- AlO(OH) in No. 43: r2SCAN meta-GGA magnetic moment 0.0 Bohr magnetons per atom
- MnCr2N2 in I4/mmm: r2SCAN meta-GGA largest local moment 3.15 μB, μ_0M_s 0.00 T, abs((N_↑ − N_↓)/(N_↑ + N_↓)) at E<sub>F</sub> 0.0 %
- CsCuHfSe<sub>3</sub> in No. 63: DFT (PBE) magnetic moment 0.0 Bohr magnetons per atom
- HfTe<sub>2</sub> in No. 186: r2SCAN+rVV10 formation energy -1.0 eV atom⁻¹
- SrZrN<sub>2</sub> in No. 166, non-spin-polarized: r2SCAN meta-GGA formation energy -1.6 eV atom⁻¹
- Ni<sub>2</sub>CoGe in No. 139: r2SCAN meta-GGA largest local moment 1.69 μB, μ_0M_s 0.67 T, abs((N_↑ − N_↓)/(N_↑ + N_↓)) at E<sub>F</sub> 3 %, lowest energy among non-FM spin configurations, referenced to FM 9 meV per magnetic atom
- MgBe<sub>4</sub>SiP<sub>2</sub> in No. 166: HSE06 hybrid DFT calculated E<sub>g</sub>^dir 1.56 eV
- Cs<sub>3</sub>Au<sub>3</sub>Sb<sub>2</sub> in No. 166: HSE06 hybrid DFT magnetic moment 0.0 Bohr magnetons per atom
- SrCuCrF<sub>7</sub> in No. 15: r2SCAN meta-GGA average volume per atom 14 A^3/atom
- GdOsC<sub>2</sub> in No. 38: r2SCAN+rVV10 average volume per atom 14 A^3/atom
- CoBeSi in No. 62: r2SCAN meta-GGA average volume per atom 11 A^3/atom
- AgPO<sub>3</sub> in No. 76: DFT (PBE) magnetic moment 0.0 Bohr magnetons per atom
- RbFeBeAs<sub>2</sub> in No. 131: r2SCAN+rVV10 largest local moment 3.10 μB, μ_0M_s 0.00 T, lowest energy among non-FM spin configurations, referenced to FM -409 meV per magnetic atom
- CaB<sub>2</sub>C<sub>6</sub> in No. 42: r2SCAN meta-GGA formation energy -0.2 eV atom⁻¹
- zircon-type LuPO<sub>4</sub>: DFT (PBE) magnetic moment 0.0 Bohr magnetons per atom
- Lu3NiO6 in Cmc21: r2SCAN+U average volume per atom 12 A^3/atom
- Li<sub>2</sub>FeVO<sub>4</sub> in No. 8: r2SCAN meta-GGA largest local moment 3.70 μB, lowest energy among non-FM spin configurations, referenced to FM -146 meV per magnetic atom
- BiCuOS in No. 129: HSE06+D3 calculated bandgap 1.6 eV; vs experimental value: band gap 1.1 eV (tetragonal ZrCuSiAs type, powder, 300 K, UV-Vis diffuse reflectance)
- Fe<sub>2</sub>Cr<sub>2</sub>O<sub>3</sub>F<sub>6</sub> in No. 167: r2SCAN+U formation energy -2.4 eV atom⁻¹
- MgPH<sub>2</sub>Br in No. 17: G0W0@r2SCAN calculated direct–fundamental quasiparticle gap difference (G₀W₀, electron–hole interaction neglected) 0.00 eV
- HgSe in No. 148: r2SCAN with spin-orbit coupling VBM spin splitting (r2SCAN) 0.000 meV, Rashba spin-orbit coupling strength at the top of the valence band in r2SCAN 0.00 eV Å, r²SCAN spin-splitting energy ΔE at the CBM 0.000 meV, r²SCAN conduction-band-edge Rashba constant 0.00 eV Å, r2SCAN VBM valley splitting 0.000 meV
- NaAgCuF<sub>6</sub> in No. 15: r2SCAN meta-GGA mass per unit volume 4.50 g/cm³, ΔE vs. competing phases 22 meV per atom, cohesive energy 3.32 eV atom⁻¹
- K<sub>2</sub>BeP<sub>2</sub> in No. 36: r2SCAN+rVV10 mass per unit volume 2.19 g/cm³, ΔE vs. competing phases 28 meV per atom, cohesive energy 3.12 eV atom⁻¹
- Zr<sub>2</sub>N<sub>2</sub>Te in No. 139: r2SCAN+rVV10 magnetic moment 0.0 Bohr magnetons per atom
- TlAlF<sub>4</sub> in No. 140: DFT (PBE) average volume per atom 15 A^3/atom; vs experimental value: volume 14.11 Å³/atom (diffraction)
- Li4AlCr3O8 in P2/m: r2SCAN+U mass per unit volume 4.11 g/cm³, ΔE vs. competing phases 1 meV per atom
- MgMn<sub>2</sub>Cl<sub>6</sub> in No. 58: r2SCAN+U formation energy -1.8 eV atom⁻¹
- BaCaGa<sub>4</sub>O<sub>8</sub> in No. 44: HSE06 hybrid DFT calculated bandgap 4.9 eV
- Nd<sub>2</sub>ZnGa in No. 225: r2SCAN meta-GGA K<sub>0</sub> 59 GPa
- Ca2CoNiSi6 in P4mm: r2SCAN meta-GGA formation energy -0.5 eV atom⁻¹
- CaO in No. 194: r2SCAN meta-GGA average volume per atom 14 A^3/atom; vs experimental value: CaO (Fm-3m): volume 13.97 Å³/atom (293 K, diffraction)
- Sc2Rh3Sn3 in P63/mcm: r2SCAN meta-GGA formation energy -0.7 eV atom⁻¹